[PBEsol] NiS (space group P63/mmc), on the lattice of CuS: net magnetic moment = 0.13 μB per atom
[PBE] BP (space group #194): density of states within about 0.2 eV of the Fermi level = 0.267 states/eV per atom, mean Fermi velocity = 10.47 10⁵ m/s, energy relative to the zinc blende structure = 1191 meV/atom
[LDA] Sc3B5N8 (space group #156): formation energy = -0.70 eV per atom
[PET-MAD-S 1.6 (machine-learned potential)] Ru3Mo (space group #47): volume = 14.1 Å³ per atom
[PBE] Sc2In3AlN6 (space group #8), -2.4% biaxial strain in the (001) plane: lattice constant a = 16.32 Å, lattice constant b = 3.141 Å, lattice constant c = 5.684 Å, density = 6.541 g/cm³, mean distance to the nearest neighbour = 2.176 Å, shortest distance from Sc to its first shell of neighbours = 2.156 Å
[r²SCAN] CdZnSSe (space group #156): volume = 23.9 Å³ per atom
[PBE] α-GeTe: volume = 27.9 Å³ per atom [observed: GeTe (Fm-3m): volume 26.81 Å³/atom (diffraction)]
[HSE06@PBE] Ba2GaTaN4 (space group P4mm): theoretical smallest direct gap = 2.141 eV
[PBE] TlPbI3 (space group #221), at 4 GPa (remark: without LO-TO splitting): highest zone-center phonon frequency = 135 cm⁻¹
[PBEsol] ZrN (space group #194), -3% biaxial strain in the (0001) plane (remark: doubtful): mean Fermi velocity = 4.955 10⁵ m/s
[HSE06@PBE] GaAl2P3 (space group #36), Cmc21 order with 44% unlike pairs: theoretical smallest direct gap = 2.613 eV
[PBEsol] delafossite CuInO2 (space group R-3m), +2.25% biaxial strain in the (11-20) plane: strain normal to the (11-20) plane = -2.160 %
[WC] cubic perovskite PbTiO3, started as Pm-3m (remark: doubtful: it includes the strain energy of another functional's geometry): energy relative to the P4mm structure = -5.45 meV/atom
[PBEsol] ScIn2AlO6 (space group #146), +2% uniaxial strain along [0001]: volume = 11.3 Å³ per atom
[PBEsol] LiBaTiNbO6 (space group #216): theoretical band gap = 1.67 eV
[PBEsol] TiHfCN (space group #160): volume = 10.8 Å³ per atom
[PBEsol] Sr2NbSnO6 (space group #87): volume = 13.7 Å³ per atom
[rev-vdW-DF2] WMoTe4 (space group P-6m2): elastic constant C33 = 46.66 GPa, elastic constant C44 = 20.88 GPa, Poisson's ratio (Hill average) = 0.185
[r²SCAN] SrGaAl2Si (space group P-3m1), -2% uniaxial strain along [1-100]: volume = 23.1 Å³ per atom
[PET-MAD-S 1.6+D3(BJ) (machine-learned potential)] GaSe (space group C2/m): volume = 25.1 Å³ per atom [observed: GaSe (P63/mmc): volume 24.13 Å³/atom (diffraction)]
[rigid-ion Morse (force field)] BaTiO3 (space group #38), -0.5% biaxial strain in the (001) plane (remark: doubtful): volume = 12.7 Å³ per atom [observed: unstrained BaTiO3 (Amm2): volume 12.87 Å³/atom (diffraction)]
[HSE06@PBE] Ba4PbSn5O15 (space group #123): theoretical band gap = 2.64 eV
[PET-OMat-S (machine-learned potential)] MnFe2Ni3 (space group Pmma): formation energy = -0.03 eV per atom
[RPBE] Ta5NbN3 (space group #8), +2% biaxial strain in the (001) plane: density of states within about 0.2 eV of the Fermi level = 0.374 states/eV per atom
[rev-vdW-DF2] Ge4STe3 (space group #6), +4.5% biaxial strain in the (010) plane, other dimensions held (remark: doubtful): energy relative to the unstrained cell = 19.43 meV/atom
[revPBE] Cd2SeTe (space group #160): formation energy = -0.55 eV per atom
[PBEsol] Cd5SeTe4 (space group #160), -1.6% biaxial strain in the (0001) plane: energy relative to the unstrained cell = 4.360 meV/atom, mean in-plane stress, positive in tension = -1.222 GPa
[PBE] TaSiC2 (space group #160), -2.4% uniaxial strain along [1-100]: volume = 12.3 Å³ per atom
[SevenNet-l3i5 (machine-learned potential)] Ti6GaAs (space group #187), +1% biaxial strain in the (0001) plane: volume = 16.2 Å³ per atom
[CHGNet 0.3.0 (machine-learned potential)] SnWO5 (space group #25) (remark: doubtful): volume = 13.2 Å³ per atom
[AM05] BaSr2MgGe2O8 (space group #164), -4.5% biaxial strain in the (0001) plane: theoretical band gap = 3.83 eV
[PBE] ZrTaCSi (space group #160): density of states within about 0.2 eV of the Fermi level = 0.637 states/eV per atom, mean Fermi velocity = 4.029 10⁵ m/s